Relaxed structures from a DFT study of interstitial Pd in MoSi2 (P6222)

They can include metastable forms and reference structures, such as a clean host or a free molecule. Learned potentials proposed many of the starting structures, and made any amorphous part.

A periodic cell (Mo24PdSi48, charge -1, net moment 1 μB), relaxed in HSE06 with forces of up to 0.17 eV/Å left:
73
Lattice="0 -7.9397 -6.5772 0 -7.9397 6.5772 -9.1679 0 -6.5772" pbc="T T T"
Si -8.075 -8.586 -10.988
Mo -8.134 -9.859 -8.868
Si -5.754 -8.665 -8.778
Si -8.064 -7.316 -8.794
Mo -5.739 -5.979 -8.782
Si -7.999 -4.631 -8.767
Pd -6.876 -11.924 -7.712
Si -9.147 -14.535 -6.604
Si -4.596 -9.304 -6.603
Mo -6.87 -7.939 -6.576
Mo -2.287 -7.945 -6.614
Si -4.568 -6.67 -6.603
Si -6.887 -5.272 -6.617
Mo -9.158 -3.967 -6.605
Mo -4.589 -3.997 -6.604
Si -6.863 -2.692 -6.619
Si -6.678 -13.529 -6.304
Si -7.059 -10.313 -6.308
Mo -8.055 -5.98 -4.494
Si -5.767 -4.676 -4.45
Si -7.986 -3.285 -4.456
Mo -5.708 -1.987 -4.499
Si -5.677 -15.27 -4.37
Si -3.389 -11.269 -4.395
Mo -1.179 -9.91 -4.434
Si -8.074 -8.573 -4.368
Si -3.439 -8.614 -4.427
Si -5.677 -7.313 -4.409
Si -1.142 -7.283 -4.429
Mo -3.408 -5.986 -4.432
Si -1.193 -4.629 -4.394
Si -3.415 -3.346 -4.428
Mo -8.037 -13.92 -4.347
Si -5.699 -12.544 -4.344
Si -8.051 -11.293 -4.347
Mo -5.713 -9.918 -4.346
Si -8.392 -4.632 -2.507
Si -5.36 -3.328 -2.504
Mo -5.623 -6.046 -2.289
Si -3.497 -15.273 -2.207
Mo -1.189 -13.904 -2.204
Si -3.422 -12.587 -2.199
Si -5.755 -11.272 -2.189
Si -1.236 -11.216 -2.195
Mo -8.015 -9.925 -2.203
Mo -3.433 -9.944 -2.207
Si -5.689 -8.586 -2.215
Si -1.135 -8.583 -2.244
Si -3.45 -7.32 -2.245
Si -7.999 -7.239 -2.201
Mo -1.153 -5.96 -2.205
Si -3.35 -4.688 -2.194
Si -1.162 -3.317 -2.201
Mo -3.39 -2.006 -2.193
Si -2.303 -13.211 -0.011
Si -2.306 -10.62 -0.002
Si -4.576 -9.245 -0.04
Si -0.086 -9.239 -0.034
Mo -6.874 -7.962 -0.001
Mo -2.289 -7.953 -0.03
Si -4.491 -6.665 -0.034
Si -0.003 -6.66 -0.04
Si -2.273 -5.284 -0.004
Si -2.273 -2.69 -0.012
Si -0.011 -1.289 -0.027
Mo -0.106 -11.867 0.067
Mo -4.467 -4.039 0.071
Si -1.172 -4.616 2.148
Mo -1.183 -9.901 2.199
Si -3.433 -8.596 2.176
Si -1.153 -7.306 2.173
Mo -3.403 -5.994 2.199
Si -1.089 -8.572 4.37

A periodic cell (Mo24PdSi48), relaxed in DD-RSH-CAM with forces of up to 0.17 eV/Å left:
73
Lattice="0 -7.9397 -6.5772 0 -7.9397 6.5772 -9.1679 0 -6.5772" pbc="T T T"
Pd -9.166 -7.941 -12.06
Si -7.656 -8.575 -10.677
Si -7.966 -4.605 -8.765
Mo -8.001 -9.945 -8.719
Si -5.695 -8.577 -8.744
Si -8.059 -7.234 -8.717
Mo -5.699 -5.935 -8.742
Si -8.967 -14.256 -6.869
Mo -2.402 -8.006 -6.654
Si -6.8 -13.184 -6.576
Mo -9.166 -11.88 -6.584
Mo -4.585 -11.909 -6.559
Si -6.857 -10.609 -6.566
Si -4.609 -9.248 -6.593
Mo -6.882 -7.93 -6.572
Si -4.585 -6.652 -6.588
Si -9.165 -6.646 -6.558
Si -6.872 -5.257 -6.572
Si -6.878 -2.618 -6.57
Mo -4.583 -3.97 -6.546
Si -5.652 -15.161 -4.398
Si -7.991 -11.267 -4.381
Si -3.437 -11.277 -4.35
Mo -5.731 -9.918 -4.395
Si -3.519 -8.656 -4.394
Si -8.032 -8.596 -4.406
Si -5.722 -7.275 -4.398
Mo -3.462 -5.954 -4.386
Mo -8.025 -5.946 -4.392
Si -1.126 -4.674 -4.404
Si -5.777 -4.594 -4.388
Si -8.044 -3.265 -4.406
Si -3.394 -3.344 -4.388
Mo -5.708 -1.986 -4.387
Mo -7.924 -13.824 -4.31
Si -5.734 -12.542 -4.348
Mo -1.249 -9.994 -4.313
Si -1.511 -7.301 -4.106
Si -8.009 -7.322 -2.253
Si -3.491 -15.237 -2.204
Mo -1.165 -13.878 -2.246
Si -3.434 -12.576 -2.164
Si -1.208 -11.274 -2.188
Si -5.74 -11.244 -2.164
Mo -8.008 -9.943 -2.244
Mo -3.475 -9.946 -2.165
Si -5.683 -8.584 -2.203
Si -3.478 -7.305 -2.169
Mo -5.696 -5.923 -2.231
Si -7.97 -4.595 -2.232
Si -3.444 -4.621 -2.192
Si -5.729 -3.321 -2.192
Si -1.205 -3.347 -2.233
Mo -3.478 -2.018 -2.232
Si -1.116 -8.645 -2.141
Mo -1.174 -5.938 -2.142
Si -0.207 -1.625 -0.293
Mo -6.764 -7.873 -0.078
Si -2.29 -13.261 0.007
Si -2.295 -10.622 0.007
Si -4.583 -9.228 -0.011
Si -0.004 -9.231 0.018
Mo -2.286 -7.947 0.006
Si -4.559 -6.631 -0.018
Si -2.312 -5.27 0.011
Mo -0.003 -4 -0.009
Si -2.37 -2.697 0.001
Mo -1.147 -9.931 2.185
Si -3.448 -8.603 2.18
Si -1.137 -7.284 2.169
Mo -3.442 -5.962 2.182
Si -1.179 -4.611 2.198
Si -1.166 -8.559 4.323

A periodic cell (Mo24PdSi48, charge -2), relaxed in DD-RSH-CAM with forces of up to 0.14 eV/Å left:
73
Lattice="0 -7.9397 -6.5772 0 -7.9397 6.5772 -9.1679 0 -6.5772" pbc="T T T"
Si -8.078 -8.585 -11.011
Mo -8.124 -9.854 -8.875
Si -5.729 -8.69 -8.79
Si -8.051 -7.317 -8.805
Mo -5.746 -5.995 -8.796
Si -8 -4.65 -8.771
Pd -6.815 -11.869 -7.751
Si -6.899 -2.706 -6.655
Si -9.15 -14.53 -6.605
Si -4.588 -9.298 -6.577
Mo -6.867 -7.929 -6.571
Mo -2.274 -7.891 -6.579
Si -4.566 -6.651 -6.605
Si -6.886 -5.287 -6.618
Mo -9.157 -3.999 -6.602
Si -6.695 -13.5 -6.339
Si -7.063 -10.307 -6.302
Mo -5.803 -2.034 -4.615
Mo -8.065 -5.995 -4.482
Si -8.005 -3.296 -4.468
Si -5.687 -15.295 -4.387
Mo -8.04 -13.913 -4.365
Si -5.705 -12.56 -4.351
Si -3.39 -11.273 -4.385
Mo -1.172 -9.911 -4.434
Si -8.074 -8.578 -4.369
Si -3.436 -8.599 -4.42
Si -5.673 -7.299 -4.412
Si -1.141 -7.266 -4.418
Mo -3.421 -5.96 -4.418
Si -5.777 -4.644 -4.448
Si -1.205 -4.617 -4.392
Si -3.471 -3.295 -4.386
Si -8.052 -11.301 -4.347
Mo -5.712 -9.915 -4.344
Si -5.292 -3.232 -2.566
Si -8.358 -4.639 -2.497
Mo -5.634 -6.034 -2.3
Si -3.489 -15.298 -2.19
Mo -1.171 -13.903 -2.213
Si -3.416 -12.595 -2.199
Si -5.755 -11.279 -2.199
Si -1.228 -11.22 -2.198
Mo -8.025 -9.93 -2.211
Mo -3.433 -9.941 -2.21
Si -5.694 -8.572 -2.219
Si -1.138 -8.583 -2.244
Si -3.455 -7.306 -2.24
Si -8.009 -7.238 -2.209
Mo -1.148 -5.97 -2.205
Si -3.345 -4.658 -2.176
Si -1.146 -3.335 -2.185
Mo -3.288 -2.036 -2.039
Mo -4.594 -11.946 -0.052
Si -4.588 -9.237 -0.059
Si -2.305 -13.215 -0.002
Si -2.313 -10.628 0.004
Si -0.09 -9.241 -0.034
Mo -2.293 -7.959 -0.03
Mo -6.888 -7.932 -0.028
Si -4.502 -6.657 -0.02
Si -0.005 -6.666 -0.043
Si -2.275 -5.31 0.004
Si -2.244 -2.714 0.025
Si -0.015 -1.278 -0.028
Mo -0.092 -11.861 0.054
Mo -4.46 -4.063 0.095
Mo -1.191 -9.908 2.197
Si -3.463 -8.649 2.209
Si -1.17 -7.317 2.176
Mo -3.403 -6.016 2.216
Si -1.169 -4.629 2.155
Si -1.092 -8.577 4.383

A periodic cell (Mo24PdSi48, charge -4), relaxed in DD-RSH-CAM with forces of up to 0.14 eV/Å left:
73
Lattice="0 -7.9397 -6.5772 0 -7.9397 6.5772 -9.1679 0 -6.5772" pbc="T T T"
Si -8.073 -8.623 -11.004
Si -7.61 -7.19 -9.12
Mo -7.949 -9.978 -8.835
Si -8.019 -4.707 -8.789
Si -5.668 -8.611 -8.714
Mo -5.597 -5.995 -8.574
Pd -9.114 -7.809 -7.663
Si -6.874 -13.195 -6.6
Mo -4.598 -11.906 -6.578
Si -6.804 -10.61 -6.558
Mo -2.295 -7.978 -6.557
Si -6.892 -2.679 -6.584
Si -4.575 -9.274 -6.542
Si -4.557 -6.683 -6.516
Si -6.925 -5.31 -6.523
Mo -6.755 -8.02 -6.43
Si -9.015 -9.505 -6.319
Mo -8.105 -13.936 -4.596
Si -5.767 -15.19 -4.351
Si -7.98 -11.312 -4.358
Si -3.441 -11.286 -4.385
Mo -1.17 -9.982 -4.442
Si -3.471 -8.591 -4.382
Si -1.139 -7.271 -4.435
Mo -3.483 -5.929 -4.424
Si -5.757 -4.635 -4.384
Si -1.216 -4.603 -4.414
Si -8.022 -3.365 -4.405
Si -3.458 -3.29 -4.39
Mo -5.744 -1.978 -4.391
Si -5.747 -12.608 -4.337
Mo -5.683 -9.983 -4.337
Si -8.013 -8.592 -4.312
Si -5.682 -7.305 -4.325
Mo -8 -6.041 -4.154
Si -1.439 -8.609 -2.444
Mo -1.283 -5.887 -2.303
Si -3.447 -15.228 -2.153
Mo -1.177 -13.904 -2.151
Si -3.391 -12.545 -2.17
Si -5.78 -11.313 -2.16
Si -1.151 -11.225 -2.186
Mo -8.001 -9.928 -2.217
Mo -3.445 -9.922 -2.188
Si -5.708 -8.619 -2.166
Si -3.492 -7.238 -2.166
Mo -5.682 -5.949 -2.151
Si -7.98 -4.594 -2.158
Si -3.456 -4.616 -2.21
Si -5.764 -3.315 -2.217
Si -1.229 -3.325 -2.236
Mo -3.482 -1.979 -2.194
Si -8.038 -7.348 -2.135
Mo -0.103 -3.873 -0.18
Si -0.036 -14.62 -0.045
Si -2.328 -13.17 0.003
Mo -0.021 -11.882 0.005
Mo -4.581 -11.84 0.021
Si -2.283 -10.542 0.005
Si -4.596 -9.235 0.027
Mo -6.886 -7.969 -0.011
Si -4.591 -6.647 0.038
Si -2.347 -5.242 -0.011
Si -2.326 -2.677 -0.034
Si -0.025 -1.315 -0.033
Mo -2.387 -7.886 0.111
Si -0.099 -6.201 0.383
Mo -1.182 -9.944 2.244
Si -3.51 -8.568 2.218
Mo -3.489 -5.926 2.221
Si -1.104 -4.637 2.191
Si -1.13 -7.319 2.26
Si -1.136 -8.614 4.408

A periodic cell (Mo24PdSi48, charge -3, net moment 1 μB), relaxed in DD-RSH-CAM with forces of up to 0.10 eV/Å left:
73
Lattice="0 -7.9397 -6.5772 0 -7.9397 6.5772 -9.1679 0 -6.5772" pbc="T T T"
Si -8.06 -8.664 -11.007
Si -7.676 -7.291 -9.059
Mo -7.945 -9.995 -8.824
Mo -5.698 -5.957 -8.755
Si -8.049 -4.675 -8.774
Si -5.675 -8.646 -8.732
Si -9.162 -14.601 -6.58
Si -6.86 -13.203 -6.579
Mo -4.595 -11.899 -6.577
Si -6.793 -10.613 -6.577
Mo -2.295 -7.939 -6.559
Si -4.59 -6.652 -6.555
Si -6.933 -5.315 -6.553
Si -6.893 -2.698 -6.582
Si -4.575 -9.243 -6.549
Mo -6.764 -7.985 -6.46
Si -9 -9.538 -6.285
Mo -7.997 -13.879 -4.468
Si -5.706 -15.247 -4.397
Si -5.715 -12.554 -4.372
Si -3.424 -11.276 -4.391
Mo -5.679 -9.96 -4.353
Mo -1.17 -9.967 -4.448
Si -3.472 -8.577 -4.388
Si -1.118 -7.259 -4.419
Mo -3.486 -5.93 -4.422
Si -5.761 -4.653 -4.388
Si -1.208 -4.602 -4.39
Si -8.026 -3.383 -4.402
Si -3.459 -3.308 -4.401
Mo -5.729 -2.008 -4.407
Si -7.968 -11.282 -4.343
Si -8.002 -8.577 -4.307
Si -5.684 -7.3 -4.335
Mo -8.002 -6.043 -4.161
Si -1.47 -8.609 -2.445
Mo -1.292 -5.88 -2.299
Si -3.461 -15.211 -2.17
Si -3.383 -12.541 -2.185
Si -5.787 -11.285 -2.18
Si -1.141 -11.23 -2.178
Mo -7.992 -9.914 -2.2
Mo -3.469 -9.926 -2.184
Si -5.714 -8.611 -2.168
Si -3.496 -7.234 -2.159
Si -7.976 -4.613 -2.153
Si -3.454 -4.614 -2.213
Si -5.76 -3.33 -2.221
Si -1.243 -3.322 -2.224
Mo -3.489 -1.968 -2.192
Mo -1.166 -13.902 -2.14
Si -8.039 -7.337 -2.126
Mo -5.685 -5.955 -2.145
Pd -0.002 -7.854 -1.041
Mo -0.108 -3.866 -0.171
Si -2.324 -13.188 0.005
Mo -4.597 -11.903 -0.016
Mo -0.007 -11.922 0.033
Si -2.28 -10.551 0.005
Si -4.594 -9.234 0.016
Mo -6.879 -7.961 0.012
Si -4.581 -6.639 0.032
Si -2.349 -5.239 -0.018
Si -2.327 -2.666 -0.031
Si -0.028 -1.296 -0.028
Mo -2.409 -7.902 0.127
Si -0.111 -6.194 0.377
Si -3.493 -8.587 2.219
Mo -3.474 -5.925 2.224
Si -1.111 -4.635 2.193
Mo -1.179 -9.951 2.261
Si -1.132 -7.313 2.261
Si -1.134 -8.597 4.414

A periodic cell (Mo24PdSi48, charge -1, net moment 1 μB), relaxed in DD-RSH-CAM with forces of up to 0.13 eV/Å left:
73
Lattice="0 -7.9397 -6.5772 0 -7.9397 6.5772 -9.1679 0 -6.5772" pbc="T T T"
Si -8.072 -8.585 -10.988
Mo -8.132 -9.856 -8.868
Si -5.754 -8.665 -8.778
Si -8.062 -7.314 -8.794
Mo -5.739 -5.978 -8.783
Si -8 -4.632 -8.767
Pd -6.877 -11.924 -7.712
Si -9.146 -14.535 -6.604
Si -4.597 -9.304 -6.603
Mo -6.87 -7.933 -6.576
Mo -2.287 -7.945 -6.612
Si -4.567 -6.668 -6.604
Si -6.887 -5.273 -6.617
Mo -9.159 -3.967 -6.603
Mo -4.588 -3.997 -6.602
Si -6.862 -2.691 -6.619
Si -6.678 -13.532 -6.304
Si -7.059 -10.31 -6.308
Mo -8.055 -5.981 -4.493
Si -5.767 -4.678 -4.45
Si -7.986 -3.283 -4.456
Mo -5.707 -1.985 -4.497
Si -5.678 -15.267 -4.37
Si -3.39 -11.266 -4.394
Mo -1.176 -9.91 -4.433
Si -8.073 -8.575 -4.369
Si -3.438 -8.614 -4.427
Si -5.68 -7.313 -4.409
Si -1.143 -7.282 -4.429
Mo -3.412 -5.985 -4.432
Si -1.192 -4.631 -4.393
Si -3.416 -3.346 -4.426
Mo -8.038 -13.921 -4.347
Si -5.697 -12.544 -4.344
Si -8.053 -11.294 -4.347
Mo -5.713 -9.917 -4.346
Si -8.395 -4.633 -2.507
Si -5.358 -3.326 -2.504
Mo -5.625 -6.049 -2.288
Si -3.496 -15.271 -2.207
Mo -1.194 -13.907 -2.204
Si -3.425 -12.587 -2.199
Si -5.755 -11.271 -2.189
Si -1.235 -11.215 -2.192
Mo -8.015 -9.925 -2.204
Mo -3.434 -9.943 -2.208
Si -5.691 -8.587 -2.214
Si -1.136 -8.583 -2.244
Si -3.45 -7.32 -2.245
Si -7.999 -7.239 -2.202
Mo -1.153 -5.961 -2.207
Si -3.351 -4.689 -2.191
Si -1.16 -3.317 -2.201
Mo -3.386 -2.002 -2.196
Si -2.304 -13.214 -0.011
Si -2.305 -10.62 -0.002
Si -4.575 -9.247 -0.041
Si -0.086 -9.24 -0.036
Mo -6.874 -7.968 -0.001
Mo -2.289 -7.953 -0.028
Si -4.49 -6.664 -0.036
Si -0.004 -6.657 -0.04
Si -2.273 -5.285 -0.004
Si -2.272 -2.688 -0.012
Si -0.011 -1.291 -0.028
Mo -0.109 -11.871 0.068
Mo -4.465 -4.035 0.072
Si -1.17 -4.616 2.15
Mo -1.183 -9.904 2.198
Si -3.432 -8.596 2.176
Si -1.153 -7.305 2.172
Mo -3.403 -5.991 2.197
Si -1.089 -8.573 4.369
